[MEAM (force field)] L12 TiCo3, under biaxial strain of +1.5% in the (001) plane: volume = 11.9 Å³/atom [expt.: unstrained TiCo3 (Pm-3m): volume = 11.38 Å³/atom (diffraction)]
[HSE06] intermetallic Sc2TiCu3 (Cmmm, no. 65) (remark: doubtful): volume = 16.6 Å³/atom
[PET-MAD-S 1.6 (machine-learned potential)] CsCl-type FeSi, under biaxial strain of +1% in the (001) plane: volume = 10.2 Å³/atom
[vdW-DF3-opt1] ScLa2Ga3 (P4/mmm): volume = 23.1 Å³/atom
[MACE-MPA-0 (machine-learned potential)] Ba2Zn2As2O (I4/mmm, no. 139): volume = 23.6 Å³/atom
[EV93] Zn6S2Te3Se (P1, no. 1): hole mass (harmonic mean over directions) = 0.354 m_e
[RS-DDH] K2Cd2SSe2 (C2/m): calculated smallest direct gap = 2.842 eV
[LDA] intermetallic Zr2PdNi3In2 (P-4m2, no. 115) (remark: doubtful: it includes the strain energy of another functional's geometry): formation energy = -0.52 eV/atom
[LDA] MoPt2Co (P4/mmm): formation energy = -0.19 eV/atom
[r²SCAN+D3(BJ)-ATM] scandium indium gallium nitride (Sc2InGa2N5) (C2/m, no. 12) (remark: doubtful: it includes the strain energy of another functional's geometry): formation energy = -0.93 eV/atom
[r2SCAN] RbCsPtF6 (P312): lowest optical phonon at the zone centre (negative if imaginary) = -49.48 cm⁻¹
[PBEsol] lanthanum palladium manganese germanide (LaPdMnGe2) (I-4m2, no. 119), pressurized to 20 GPa: change in volume = -12.99 %
[mTASK] Hf2N2S (P63/mmc): electron effective mass = 0.42 m_e
[PBEsol0] Cl (P21/c, no. 14): calculated smallest direct gap = 4.198 eV
[HISS] strontium tin sulfide (SrSnS3) (Pnma, no. 62): calculated smallest direct gap = 1.732 eV
[r2SCAN] Ba4SbTe2Br (I4/mmm): volume = 43.3 Å³/atom
[r2SCAN] rubidium iron oxide (RbFeO3) (R-3m, no. 166): volume = 13.7 Å³/atom
[PBEsol] Ge3Si (R3m), +2% biaxial strain in the (0001) plane: energy relative to the unstrained cell = 9.392 meV/atom, mean in-plane stress, positive in tension = 3.289 GPa
[r²SCAN+rVV10] Al4CS2O2 (Cmc21): calculated band gap = 2.03 eV
[PBEsol] Fe3GaZn2 (P6/mmm) (remark: not the ground state): calculated band gap = 0.00 eV
[PBEsol] intermetallic Pd9AlIn2 (Immm, no. 71), under biaxial strain of +0.8% in the (001) plane: volume = 15.3 Å³/atom
[WC] barium strontium iron oxide (BaSrFe2O6) (Fm-3m, no. 225) (remark: doubtful: it includes the strain energy of another functional's geometry): formation energy = -2.01 eV/atom
[HSE06] intermetallic SrCu2GaSn (Imm2, no. 44), constrained to the SrAg2GaSn lattice: calculated band gap = 0.00 eV
[PBEsol] SrRhGa (P4/nmm), +1.5% biaxial strain in the (001) plane, other dimensions held: density of states within about 0.2 eV of the Fermi level = 0.287 states/eV per atom, energy relative to the unstrained cell = 4.665 meV/atom, mean in-plane stress, positive in tension = 2.133 GPa
[r2SCAN] Li2InGaS3Se (P1, no. 1): formation energy = -1.15 eV/atom
[r²SCAN+SOC] intermetallic NiCu3 (Pm-3m, no. 221), constrained to the NiPt3 lattice: largest spin moment on one atom = 0.021 μB
[HSE06] PbSiC3 (R-3m, no. 166) (remark: doubtful: it includes the strain energy of another functional's geometry): formation energy = 1.11 eV/atom
[r²SCAN+rVV10] W3VSe4Te4 (Pmm2, no. 25): volume = 23.2 Å³/atom
[PET-OMAD-S (machine-learned potential)] tantalum niobium titanium carbide (Ta3NbTi2C6) (P3m1, no. 156): lowest optical phonon at the zone centre (negative if imaginary) = 72.50 cm⁻¹
[LDA] Mg3CdTe4 (P-43m): mean electronic relative permittivity = 6.278, long-wavelength refractive index (mean over directions) = 2.506, birefringence (extraordinary less ordinary index) = 0.000
[r²SCAN+rVV10] BaNi2Si (Pmmn): volume = 19.5 Å³/atom
[GW (G₀W₀@r²SCAN)] In3GaSe4 (R3m), +1.5% biaxial strain in the (0001) plane: calculated band gap = 0.94 eV